- Al5 B2 N8 Y1 in P3m1, No. 156: PET-OMat-S (machine-learned potential) (remark: without LO-TO splitting) highest phonon wavenumber at q = 0 (without LO–TO splitting) 1123 cm⁻¹
- Ag2 Cu1 Sb1 Te4 in I-4, No. 82: PET-MAD-S 1.6 (machine-learned potential) volume 31.5 A^3/atom
- Fe7 Ni1 in Fm-3m, No. 225: rVV10 (remark: not the ground state; doubtful: it includes the strain energy of another functional's geometry) formation energy from the elements 0.13 eV/atom
- Fe3 Ge1 in Pm-3m, No. 221, -1% uniaxial deformation along [001]: MACE-MPA-0 (machine-learned potential) volume 12.2 A^3/atom; vs measured: unstrained Fe3 Ge1 (P63/mmc): volume = 12.21 Å³/atom (diffraction)